In experiments on unstrained Sr2CuO3 (Immm), the volume is 14.54 Å³/atom (diffraction). Calculations on Sr₂CuO₃ in Immm, No. 71 (biaxially strained by -1.2% in the (001) plane) with DFT (r2SCAN) yield a volume per atom of 14 Å3/atom.

In the lab, YSi2 (P6/mmm) shows a volume of 17.53 Å³/atom (diffraction). Calculations on YSi2 in I4/mmm with OFR2 yield a volume per atom of 21 Å3/atom.

Calculations on BaB₂SiS₆ in P1, No. 1 with DFT (r2SCAN) yield a volume per atom of 19 Å3/atom.

When NbRh3 (Pm-3m) is measured, the volume is 14.43 Å³/atom (diffraction). With PET-OMat-S (machine-learned potential), we obtain for L12 NbRh₃ a volume per atom of 15 Å3/atom.

Calculations on Sn₂Ge₃C in P3m1, No. 156 with hybrid DFT (HSE06) yield a volume per atom of 22 Å3/atom.

With HSE06+D3(BJ), we obtain for Ag₂ZrCl₆ in R-3, No. 148 a volume per atom of 24 Å3/atom.

Calculations on Mn₆MoW₂ in Fmmm, No. 69 with DFT (r2SCAN) (remark: doubtful) yield a volume per atom of 14 Å3/atom.

Calculations on MnPd2In in Fm-3m with HISS yield a volume per atom of 17 Å3/atom.

Calculations on TlMgZnBO3Br2 in R3 with PBE0 yield a volume per atom of 24 Å3/atom.

Calculations on B2 TiAl in Pm-3m, No. 221 with BEEF-vdW yield a volume per atom of 16 Å3/atom.

Calculations on SrZnCdGeSi in C2, No. 5 with PET-OMAD-S (machine-learned potential) yield a volume per atom of 21 Å3/atom.

With DFT (PBEsol), we obtain for ordered Hf₀.₅Zr₁.₅GeN in P3m1, No. 156 a volume per atom of 15 Å3/atom.

With PET-OMat-S (machine-learned potential), we obtain for LaYIr₂B₂N₂ in P4mm, No. 99 a volume per atom of 14 Å3/atom.

Calculations on In₃As₂N in I-4m2, No. 119 with DFT-LDA yield a volume per atom of 23 Å3/atom.

With hybrid DFT (HSE06), we obtain for LaAgPt₂Al₂ in Cccm, No. 66 a volume per atom of 19 Å3/atom.

Calculations on CrRh in Pmma, No. 51 (P = 6 GPa) with BLYP yield a volume per atom of 13 Å3/atom.